DFT results

r2SCAN+D3(BJ) gives Hf4ZrS9Te (P3m1) (+1% biaxial strain in the (0001) plane) a volume of 23.4 Å³ per atom.

HSE03 gives Na3VTe4 (I-43m) a volume of 31.0 Å³ per atom.

rigid-ion Morse (force field) predicts that CF-type Al2CaO4 (-3% biaxial strain parallel to (001)) has a volume of 9.1 Å³ per atom. Experimentally, unstrained Al2CaO4 (P21/c) has a volume of 12.73 Å³/atom (diffraction).

PET-MAD-S 1.6 (machine-learned potential) predicts that orthorhombic CuPo2Rb2 (Ibam, orthorhombic) has a volume of 39.6 Å³ per atom.

DFT (LDA) predicts that Sr3PbS4 (P4/mmm) has a volume of 25.7 Å³ per atom.

hybrid DFT (HSE06) predicts that trigonal IKNiO6 (P312, trigonal) (uniaxially strained by +1.2% along [0001]) has a volume of 14.5 Å³ per atom.

PET-MAD-S 1.6 (machine-learned potential) gives tetragonal Se2TeZn3 (I-4m2, tetragonal) (uniaxially strained by +1% along [100]) a volume of 24.7 Å³ per atom.

Stillinger-Weber (force field) predicts that trigonal Hg2SeTe2Zn (P3m1, trigonal) has a volume of 29.6 Å³ per atom.

DFT (r2SCAN) gives trigonal Al2NbNi2Rh3 (P3m1, trigonal) a volume of 13.9 Å³ per atom.

DFT (r2SCAN) predicts that rhombohedral SbTeY2 (R-3m, rhombohedral) has a volume of 29.7 Å³ per atom.

DFT (PBEsol) predicts that tetragonal AgIr5 (P4/mmm, tetragonal) has a volume of 14.5 Å³ per atom.

DFT (r2SCAN) gives trigonal B6Bi3PSb2 (P3m1, trigonal) a volume of 18.3 Å³ per atom.